Calculated properties

formula; space group; system; method; remark; result; experimental value
tetragonal HfNb₂CN₂; I4mm, no. 107; -; r²SCAN; -; "length of lattice vector a 3.151 Å; lattice constant c 13.65 Å; mass density 9.906 g/cm3; mean nearest-neighbour distance 2.198 Å"; -
trigonal MgCd₃Hg₂Te₆; P3m1, no. 156; [1-100] axis strained uniaxially by +3.6%; TPSSh; -; theoretical minimum direct band gap 0.695 eV; -
monoclinic Sr₃Al₂As₃P; C2, no. 5; [100] axis strained uniaxially by +1.2%; PET-OMat-S (machine-learned potential); -; lowest optical-branch frequency at the BZ center (negative for an imaginary mode) 55.46 cm⁻¹; -
Bi2Sb2SSeTe4; Cm; -2% uniaxial strain along [001]; HSE06+D3(BJ); -; theoretical minimum direct band gap 0.811 eV; -
trigonal Zn₂SSe; P3m1, no. 156; (0001) plane strained biaxially by +1%; HSE06; -; theoretical minimum direct band gap 2.666 eV; -
kesterite copper manganese tin sulfide; -; fixed Cu₂MgSnS₄ cell; optB86b-vdW; -; magnetization M 0.62 μB per atom; unstrained Cu2MnSnS4 (I-42m): saturation moment per atom 0.5875 μB (in a saturating field, 1.4 K, vibrating-sample magnetometry)
hexagonal CdHOBr; P6₃mc, no. 186; (0001) plane strained biaxially by +1.5%; SevenNet-0+D3(BJ) (machine-learned potential); -; "energy relative to the unstrained structure 1.817 meV atom⁻¹; average in-plane normal stress (+ tensile, − compressive) 1.158 GPa"; -
monoclinic YBi₃O₂S₄; Cm, no. 8; -; GGA-PBEsol; -; static εr 98.7; -
tetragonal Mo₄Ru₃Al; P4/mmm, no. 123; -; GGA-PBEsol; -; atomic volume 14.5 Å^3/atom; -
tetragonal LaFeCoP₂; I-4m2, no. 119; -; HSE06; -; "electronic density of states near the Fermi level (within about 0.2 eV) 0.282 states/eV per atom; Hill-averaged shear modulus GH 98.55 GPa; polycrystalline Young's modulus (Hill) 240.1 GPa; C11 326.4 GPa; C12 69.67 GPa; C13 91.58 GPa"; -
rhombohedral CdIn₂SiO₆; R-3, no. 148; -; HSE06; -; theoretical minimum direct band gap 2.997 eV; -
cubic TaRhNi₄; F-43m, no. 216; (001) plane strained biaxially by -0.75%; r²SCAN; -; lowest optical-branch frequency at the BZ center (negative for an imaginary mode) 120.9 cm⁻¹; -
rhombohedral In₃GaSe₃S; R3m, no. 160; at 2 GPa; HSE06+D3(BJ); -; atomic volume 25.0 Å^3/atom; -
LaLiSTe; R-3m; -; PET-OMat-S (machine-learned potential); -; compression modulus 40 GPa; -
HgZn4Te5; P3m1; -; DD-r²SCANH; -; theoretical E_gap 1.38 eV; -
hexagonal YHAt₂; P6₃/mmc, no. 194; -; rVV10; -; theoretical E_gap 2.30 eV; -
monoclinic SrGa₄O₇; C2/c, no. 15; [010] axis strained uniaxially by -0.75%; HSE06; -; theoretical minimum direct band gap 4.414 eV; -
tetragonal Ca₂HFCl₂; P-4m2, no. 115; -; SevenNet-l3i5+D3(BJ) (machine-learned potential); -; lowest optical-branch frequency at the BZ center (negative for an imaginary mode) 135.1 cm⁻¹; -
tetragonal PdCu₂In; P4/mmm, no. 123; -; GGA-PBEsol; -; "electronic density of states near the Fermi level (within about 0.2 eV) 0.386 states/eV per atom; Fermi-surface average of vF 7.272 10⁵ m/s; Hill-averaged shear modulus GH 47.24 GPa; polycrystalline Young's modulus (Hill) 128.1 GPa; C11 191.5 GPa; C12 129.8 GPa"; -
orthorhombic Cs₃Au₂Br; Immm, no. 71; at 1 GPa; LDA; -; atomic volume 39.6 Å^3/atom; -
cubic Fr₂AgGaF₆; Fm-3m, no. 225; +1.5% biaxial (111) strain at constant perpendicular cell length; GGA-PBEsol; without LO-TO splitting; highest Γ-point phonon frequency 471 cm⁻¹; -
As2Se3; C2/m; -1.5% uniaxial strain along [100]; HSE06+D3(BJ); -; lowest optical-branch frequency at the BZ center (negative for an imaginary mode) 54.12 cm⁻¹; -
Ti2PtN; R-3m; -; rev-vdW-DF2; doubtful: it includes the strain energy of another functional's geometry; formation enthalpy -1.39 eV/atom; -
monoclinic Hf₂Pt₂ZnHg; C2/m, no. 12; (001) plane strained biaxially by +0.8%; SevenNet-l3i5 (machine-learned potential); -; atomic volume 18.4 Å^3/atom; -